First-principles data

DFT (r2SCAN) gives CaAl2HfO6 (Pmc21) a mean atomic volume of 9.8 Å³/atom.
DFT (r2SCAN) predicts that the GaVO<sub>2</sub>(01-15) surface (R-3m) has a surface energy of 1.09 J m⁻².
DFT (r2SCAN) gives Mn<sub>2</sub>CoGa (P4/mmm) a mean atomic volume of 13.0 Å³/atom.
DFT (r2SCAN) predicts that Nb<sub>7</sub>C<sub>2</sub> (C2/m) has a density of 7.96 g/cm³, an energy above the lowest-energy combination of other phases of 96 meV atom⁻¹, a crystal binding energy relative to isolated atoms of 6.99 eV/atom and a Fermi-level density of states of 0.53 per eV per atom.
hybrid DFT (HSE06) gives Ca(BrO3)2 (Fdd2) a calculated E<sub>gap</sub> of 5.96 eV.
r²SCAN+U gives Ca<sub>4</sub>TiO<sub>5</sub> (R-3m) an enthalpy of formation of -3.13 eV/atom.
DFT (r2SCAN) gives GeSi<sub>2</sub>N<sub>4</sub> (R-3) a magnetization M of 0.00 Bohr magnetons per atom.
HSEsol predicts that Na<sub>4</sub>Li<sub>7</sub>Cu<sub>3</sub>SnTe<sub>9</sub> (C222<sub>1</sub>) has a mean atomic volume of 24.6 Å³/atom.
DFT (r2SCAN) gives In<sub>2</sub>AlN<sub>2</sub> (P4<sub>2</sub>/mmc) a mean atomic volume of 18.2 Å³/atom.
a constant relaxation time in r²SCAN with spin-orbit coupling gives Ta4Pt5Ge5 (I-4) (temperature: 900, doping: 20) a Seebeck coefficient at 900 K and an electron concentration of 10²⁰ cm⁻³ in the constant relaxation time approximation of -272 μV/K and a Seebeck coefficient at 900 K and a hole concentration of 10²⁰ cm⁻³ in the constant relaxation time approximation of 384 μV/K.
DFT (r2SCAN) predicts that ZrVGe2 (P21/m) has a maximum local moment m<sub>max</sub> of 1.81 μB, a magnetisation μ<sub>0M</sub> of 0.00 T, a magnitude of the spin polarisation of the Fermi-level density of states of 0.00 % and a magnetic energy difference ΔE = E<sub>other</sub> − E<sub>FM</sub> (lowest-energy other order) of -28 meV per magnetic atom.
DFT (PBEsol) predicts that MnNb<sub>6</sub>O<sub>4</sub> (P4/mmm) has a density of 7.86 g/cm³, an energy above the lowest-energy combination of other phases of 97 meV atom⁻¹ and a Fermi-level density of states of 0.54 per eV per atom.
PBEsol+DMFT at 600 K with a fixed double counting predicts that K3TlTi2Nb2Te8 (P-3m1) (double counting: fixed, bands: pbesol, kelvin: 600) has a magnetic-ion character at the poorer band edge in DMFT, set to 0 if gapless or if a wide band determines the gap of 0.00 %.
DFT (r2SCAN) gives Tl4TiO4 (I-4) a mean atomic volume of 21.5 Å³/atom.
r²SCAN+rVV10 predicts that MoPNSe<sub>3</sub> (C2/m) has an enthalpy of formation of -0.45 eV/atom.
r²SCAN+U+rVV10 gives CrWF<sub>7</sub> (P-1) a magnetization M of 0.00 Bohr magnetons per atom.
DFT (r2SCAN) gives Ga<sub>2</sub>TaO<sub>3</sub> (P-1) an enthalpy of formation of -2.05 eV/atom.
DFT (r2SCAN) predicts that Co<sub>2</sub>Rh (Pnma) has a bulk modulus of 222 GPa.
HSE06+TS (on r²SCAN+rVV10's structures, with its gain from restacking) predicts that Tl2S (P63/mmc) (scheme: MBD-FI, parts: layers) has an exfoliation energy per unit area (HSE06+TS-vdW) of 30.0 meV/Å².
DFT (r2SCAN) gives Bi<sub>2</sub>O<sub>3</sub> (Ama2) (no spin) a mean atomic volume of 20.1 Å³/atom. As measured, Bi2O3 (P-421c) has a volume of 16.91 Å³/atom (diffraction).
DFT (r2SCAN) predicts that CaCl<sub>2</sub>F<sub>8</sub> (I422) has a bulk modulus of 37 GPa.
DFT (r2SCAN) gives the (02-21) surface of ZrTiVMn3 (R3m) a surface energy of 2.03 J m⁻².
r²SCAN+rVV10 predicts that Ag<sub>2</sub>GeO<sub>3</sub> (Pnma) (no spin) has a density of 6.65 g/cm³ and a crystal binding energy relative to isolated atoms of 4.13 eV/atom.
r²SCAN+rVV10 predicts that Sn<sub>4</sub>As<sub>2</sub>Se (Cmcm) has a mean atomic volume of 26.5 Å³/atom.
r²SCAN+DMFT at 600 K with J = 0.7 eV and a fixed double counting, paramagnetic predicts that Co<sub>3</sub>Ge (Fm-3m) (j: 0.7, double counting: fixed, bands: r2scan, kelvin: 600) has a DMFT bandgap E<sub>g</sub> in the PM phase of 0.0 eV, a largest PM-state long-lived site magnetic moment along one axis calculated with DMFT of 0.82 μB and a largest single-axis instantaneous local moment from dynamical mean-field theory of 1.52 μB.
DFT (r2SCAN) predicts that KBiIrO<sub>6</sub> (P312) has a mean atomic volume of 16.7 Å³/atom.
r²SCAN+U predicts that Cu8Fe4Sc4Ti2O21 (P1) has a density of 4.85 g/cm³.
r²SCAN+DMFT at 600 K, paramagnetic gives Ba<sub>3</sub>MoTcO<sub>7</sub> (Cmcm) (double counting: following, bands: r2scan, kelvin: 600) a DMFT bandgap E<sub>g</sub> in the PM phase of 0.0 eV, a long-time local moment from DMFT of 2.16 μB and an instantaneous local moment (DFT+DMFT) of 2.56 μB.
DFT (r2SCAN) predicts that Fe6NiIr3 (R3m) has a density of 12.50 g/cm³, an energy above the lowest-energy combination of other phases of 44 meV atom⁻¹, a crystal binding energy relative to isolated atoms of 5.53 eV/atom and a Fermi-level density of states of 0.83 per eV per atom.
DFT (r2SCAN) gives the V<sub>2</sub>P(0 7 1) surface (Amm2) a surface energy of 2.17 J m⁻².
vdW-DF-cx gives CdI2-type SiS<sub>2</sub> a magnetization M of 0.00 Bohr magnetons per atom.
r²SCAN+rVV10 gives NaGaSe<sub>2</sub> (I4/mcm) a magnetization M of 0.00 Bohr magnetons per atom.